Simulation summary

formula, symmetry, system, measured, method, remark, result
TiVC(11-20) surface, R3m, 4.5 Å film, -, PBEsol, -, work function φ 3.38 eV
zinc silicon phosphide (ZnSiP2), C2, -, ZnSiP2 (I-42d): hole mass = 0.4 m_e, HSE06, -, hole effective mass (harmonic mean over directions) 0.299 m_0; GH 57.28 GPa; polycrystalline Young's modulus (Hill) 142.6 GPa; ν (Hill average) 0.244; polycrystalline longitudinal sound velocity 7.068 km s⁻¹; S-wave velocity of the polycrystalline material 4.111 km s⁻¹
Ti4GaSiC2, P-6m2, "Ti(Ga)^{×} defect, 32-atom cell", -, r2SCAN, -, average displacement of first-nearest-neighbor atoms away from the defect site 0.011 Å; maximum atomic displacement in the host lattice 0.068 Å
SrCo2N2(100) surface, I4/mcm, 6.0 Å film, -, HSE06, doubtful: it includes the strain energy of another functional's geometry, surface energy σ 1.50 J m⁻²
MgZn5S3Te3, P3m1, "V(S)^{×} defect (site 1 of 3), 36-atom cell, from the pure elements", -, r2SCAN, -, formation energy E_f 3.81 eV
Ga3BP4, Amm2, "P(i)^{×} defect, 32-atom cell", -, PBEsol+D3, "doubtful: the moment doesn't fit the electron count, so bands are partly filled on this k-mesh", computed E_gap (HOMO-LUMO) 0.000 eV
RhCo, P-3m1, "(11-20) surface, 7.8 Å film", -, HSE06, -, net spin moment 1.65 μB/atom
InGe6Te8, R-3, "2D sheet, 1 layer", -, r2SCAN+rVV10, -, cleavage energy Ecl 0.34 J m⁻²
In2AlAs2Sb, I-4m2, "S(As) defect, 1 in 10", -, HSE06, doubtful: it includes the strain energy of another functional's geometry, energy of substitution 0.57 eV
VTaC2(100) surface, C2/m, 12.9 Å film, -, HSE06, -, work function φ 3.84 eV
GaAlNP, P3m1, -, -, r2SCAN, doubtful: it includes the strain energy of another functional's geometry, ΔHf -0.49 eV per atom
Rb2MgHF3(100) surface, Immm, 8.1 Å film, -, HSE06, -, computed VBM–CBM gap 4.49 eV
ordered Cd0.25Zn0.75O, Pm, "In(Cd) defect (site 2 of 2), 1 in 4", "Cd0.25Zn0.75O (alloy, P63mc): band gap = 2.46 eV (film, near-band-edge luminescence)", r2SCAN, -, computed maximum bandgap in the neighbourhood of the Fermi energy 0.472 eV; computed E_gap (HOMO-LUMO) 0.000 eV
PtNiAgAl3, P3m1, "V(Pt)^{×} defect, 24-atom cell", -, PBEsol, -, N(E) within ~0.4 eV of EF 0.370 states/eV per atom
La4SbP2Se, P2/m, "C substituting for P (site 1 of 2), 1 in 8", -, r2SCAN+D4, -, energy of substitution 4.00 eV
SnGe4Si(010) surface, Cm, "4.1 Å film, hydrogen-capped", -, HSE06, -, computed VBM–CBM gap 2.55 eV
NbRh2Al(110) surface, P4/mmm, 8.1 Å film, -, LDA, -, work function φ 4.83 eV
ordered Zr0.5Ti0.5SSe, P2/m, "2D sheet, 2 layers", -, r2SCAN+D3(BJ), -, cleavage energy Ecl 0.39 J m⁻²
ordered Na1.5Li0.5CuAs, Pm, -, -, PET-MAD-S 1.6 (machine-learned potential), -, S-wave velocity of the polycrystalline material 2.179 km s⁻¹; Debye temperature (elastic) 267.9 K
ordered Mg0.4Cd0.4Zn0.2S0.6Se0.4, Cm, -, -, LDA, doubtful: it includes the strain energy of another functional's geometry, "E_mix (ref. Cd4ZnS3Se2 and Mg4ZnS3Se2, both Cm) 1.984 meV per atom"
BiTaO4, Pnc2, "neutral Ta vacancy, 24-atom cell", undoped BiTaO4 (phase not stated): band gap = 2.6 eV, r2SCAN, -, computed maximum bandgap in the neighbourhood of the Fermi energy 1.662 eV; computed E_gap (HOMO-LUMO) 0.000 eV
ordered Mg0.25Zn0.75Se0.5Te0.25S0.25, Cm, -, -, PET-OMat-S (machine-learned potential), -, bulk modulus 51 GPa
orthorhombic ruthenium diboride, -, "C(B) defect, 1 in 16", -, BEEF-vdW, -, N(E) within ~0.4 eV of EF 0.276 states/eV per atom
Fr2TlTaO4, Imm2, "neutral Tl vacancy, 32-atom cell", -, HSE06, -, average displacement of first-nearest-neighbor atoms away from the defect site 0.284 Å; maximum atomic displacement in the host lattice 0.985 Å
ordered Mg2Si0.5Ge0.5Se4, F-43m, -, -, HSE06, -, electron effective mass 0.09 m_0
FrCrN2, Fd-3m, "Mo substituting for Cr, 1 in 8", -, r2SCAN+rVV10, -, N(E) within ~0.4 eV of EF 0.404 states/eV per atom
vanadyl molybdate (VMoO5), P4/n, "F(O) defect (1-fold site), 10% F", -, r2SCAN+rVV10, -, computed E_gap (HOMO-LUMO) 0.319 eV
VMn2Ga, Fm-3m, -, "saturation moment per atom = 0.45 μB (polycrystal, 5 K, SQUID VSM magnetisation)", PBEsol, doubtful, net spin moment 0.49 μB/atom
Pb2CdSnSe4(11-20) surface, R3m, 8.4 Å film, -, HSE12, -, CBM depth below vacuum 3.34 eV
Zr2ZnAl(010) surface, Amm2, 5.0 Å film, -, r2SCAN, -, average distance from each atom to its closest neighbor 2.666 Å; film thickness t from the outermost nuclear positions 3.025 Å; closest atom–atom distance 2.517 Å
Cd6SSe2Te3, Cm, "V(Cd)^{×} defect (site 6 of 6), 36-atom cell, from the pure elements", -, r2SCAN, -, formation energy E_f 3.19 eV
Mg6Pd5Sn, Immm, -, -, optPBE-vdW, -, N(E) within ~0.4 eV of EF 0.334 states/eV per atom